Simulation summary

According to PET-OMat-S (machine-learned potential), trigonal Sr$_2$MgTe$_3$ in P$\bar{3}$m1 has a volume of 34.0 Å³/atom.
At the PBEsol level, LaScS2 in R-3m shows a ΔH$_f$ of -2.11 eV per atom.
At the HSE06+D3(BJ) level, Hf2TaSe4Te2 in C2/m shows a volume of 24.0 Å³/atom.
According to r2SCAN, MgZnSi in F-43m (on the lattice of MgZnGa) (remark: without LO-TO splitting) has a highest optical phonon frequency at Γ of 229 cm⁻¹.
At the r2SCAN level, tetragonal CsLiMnTe$_2$ in I$\bar{4}$m2 (+0.8% biaxial strain in the (001) plane) (remark: not the ground state) shows a wavenumber of the lowest-lying optical phonon at the Brillouin zone centre (negative if imaginary) of 48.77 cm⁻¹.
According to HSE06, tetragonal Ti$_2$Tl in I4/mmm has a ΔH$_f$ of -0.02 eV per atom.
In experiments on Sr3P2 (phase not stated), the density is 2.68 g/cm³. At the PBEsol level, Sr3P2 in P-3m1 shows a lattice parameter a of 5.084 Å, a unit cell dimension c of 6.577 Å, a crystallographic density D$_x$ of 3.663 g/cm³ and an average nearest-neighbor distance ⟨d$_{NN}$⟩ of 3.056 Å.
According to optB88-vdW, rhombohedral Zn$_4$SSe$_2$Te in R3m (remark: doubtful: it includes the strain energy of another functional's geometry) has a ΔH$_f$ of -0.42 eV per atom.
According to HSEsol, rhombohedral InAl$_4$N$_2$P$_3$ in R3m has a computed lowest direct band-gap energy E$_{dir}$ of 0.537 eV.
At the MACE-MPA-0 (machine-learned potential) level, rhombohedral Ti$_2$Pt$_2$GeSi in R3m (-3% biaxial strain in the (0001) plane, other dimensions held) shows an E$_{strained}$ − E$_{unstrained}$ of 40.96 meV/atom and an average of the two in-plane principal stresses (tension taken as positive) of -13.37 GPa.
At the PBEsol level, trigonal In$_3$AlAs$_2$Sb$_2$ in P3m1 (at 4 GPa) (remark: without LO-TO splitting) shows a highest optical phonon frequency at Γ of 348 cm⁻¹.
At the PBEsol level, trigonal Sc$_2$CH$_2$ in P$\bar{3}$m1 (+0.5% biaxial strain in the (0001) plane) shows a computed E$_g$ of 0.00 eV.
According to r2SCAN, Rb2TlAsO4 in Imm2 has a crystallographic density D$_x$ of 5.269 g/cm³, an average nearest-neighbor distance ⟨d$_{NN}$⟩ of 2.055 Å, a lattice parameter a of 5.988 Å, a lattice constant b of 8.464 Å, a unit cell dimension c of 6.396 Å and an average As-site bond length (4 nearest neighbors) of 1.699 Å.
At the CHGNet 0.3.0 (machine-learned potential) level, CrB-type YSi shows a wavenumber of the lowest-lying optical phonon at the Brillouin zone centre (negative if imaginary) of 66.51 cm⁻¹.
In experiments on ZnCd5O6 (alloy, Fm-3m), the band gap is 1.09 eV (film, ARPES). According to HSE06, trigonal ZnCd$_5$O$_6$ in P31m has a computed E$_g$ of 1.24 eV.
At the HSE06 level, Ta2W2Mo in I4mm (+1% uniaxial strain along [100]) shows a computed E$_g$ of 0.00 eV.
According to GW (G₀W₀@HSE06), Li2SiS3 in Cmc21 (at 2 GPa) has a computed E$_g$ of 5.17 eV.
At the HISS level, tetragonal Zr$_2$MoAg in P4/mmm shows a volume of 19.6 Å³/atom.
At the r2SCAN level, tetragonal Ti$_2$PdZn in I4/mmm shows a volume of 15.2 Å³/atom.
At the r²SCAN+D3(BJ)-ATM level, trigonal Ca$_2$In$_2$S$_5$ in P$\bar{3}$m1 shows a wavenumber of the lowest-lying optical phonon at the Brillouin zone centre (negative if imaginary) of 30.12 cm⁻¹.
At the PBEsol level, tetragonal MgPt$_2$Si in I4/mmm (on the lattice of MgPt2Ga) shows a density of electronic states g(E) within roughly 0.2 eV on either side of the Fermi level of 0.692 states/eV per atom, a mean magnitude of the group velocity on the Fermi surface of 4.183 10⁵ m/s, a Drude ħω_p (rms average over x, y and z) of 6.012 eV, a free-carrier plasma energy in the ab plane of 4.821 eV, a free-carrier plasma energy in the c direction of 7.870 eV and a (ρλ)_avg over directions of 8.943 10⁻¹⁶ Ω m².
At the LDA level, NiAs-type TiSe in P63/mmc (+2% biaxial strain in the (11-20) plane, other dimensions held) (remark: without LO-TO splitting) shows a highest optical phonon frequency at Γ of 260 cm⁻¹.
According to SevenNet-l3i5 (machine-learned potential), cubic WNi$_3$ in Pm$\bar{3}$n has a wavenumber of the lowest-lying optical phonon at the Brillouin zone centre (negative if imaginary) of 18.75 cm⁻¹.
According to PBEsol, orthorhombic K$_3$H$_2$F in Immm (at 4.5 GPa) has a volume of 17.5 Å³/atom.
According to LDA, cubic ordered Ti$_{0.5}$Hf$_{0.5}$Zn$_2$ in F$\bar{4}$3m (on the lattice of TiNbZn4) has a computed E$_g$ of 0.00 eV.
According to HSE06, A15 Ti$_3$Pt (+2% biaxial strain in the (111) plane) has a density of electronic states g(E) within roughly 0.2 eV on either side of the Fermi level of 0.802 states/eV per atom, an E$_{strained}$ − E$_{unstrained}$ of 6.645 meV/atom and an average of the two in-plane principal stresses (tension taken as positive) of 3.534 GPa.
At the rVV10 level, tetragonal AgIn$_2$SbTe$_2$ in I$\bar{4}$m2 shows a Voigt–Reuss–Hill shear modulus of 13.07 GPa, a VRH Young's modulus of 35.16 GPa, a C$_{11}$ of 59.03 GPa, a C$_{12}$ of 22.46 GPa, a C$_{13}$ of 32.41 GPa and a C$_{33}$ of 47.69 GPa.
At the BLYP level, rhombohedral ordered Mg$_{0.8}$Zn$_{0.2}$Se in R3m shows an effective mass of electrons of 0.17 m0.
At the r2SCAN level, Ba2SeH2 in P-3m1 (at 4 GPa) shows a lattice parameter a of 4.427 Å, a unit cell dimension c of 7.315 Å, a crystallographic density D$_x$ of 4.757 g/cm³, an average nearest-neighbor distance ⟨d$_{NN}$⟩ of 2.739 Å, a shortest Ba nearest-neighbour distance of 2.625 Å and a distance from Ba to its farthest first-shell neighbor of 2.696 Å.
According to HISS, ZrInZn2 in I-4m2 has a computed E$_g$ of 0.00 eV.
According to r²SCAN+D3(BJ)-ATM, Bi2Ge2O7 in C2/m has a volume of 14.5 Å³/atom.
According to LDA, In2Ga2PAs3 in Pmm2 has a wavenumber of the lowest-lying optical phonon at the Brillouin zone centre (negative if imaginary) of 49.81 cm⁻¹.